Calculated properties

formula & symmetry & system & expt. & functional & remark & result \\
\hline
O3-sodium chromite & - & -3% [1-100] uniaxial strain, lateral dimensions fixed & - & PBEsol & not the ground state & mean distance to the closest neighbouring atom 2.058 Å; minimum first-shell coordination distance d$_{min}$ of Cr 1.977 Å; longest center-to-vertex distance in the Cr coordination polyhedron 1.999 Å \\
rock-salt tin selenide & Fm-3m & -1.5% axial strain in the [001] direction & - & PBE & - & lowest q = 0 optical phonon frequency ν$_{opt}$ (minus sign if imaginary) -27.28 cm^-1 \\
lithium nitrate & R-3c & - & - & SevenNet-0 (machine-learned potential) & - & volume 10.1 Å^3/atom \\
A15 Nb$_3$Sb & - & - & volume = 18.24 Å³/atom (diffraction) & PET-OMat-S (machine-learned potential) & - & volume 18.8 Å^3/atom \\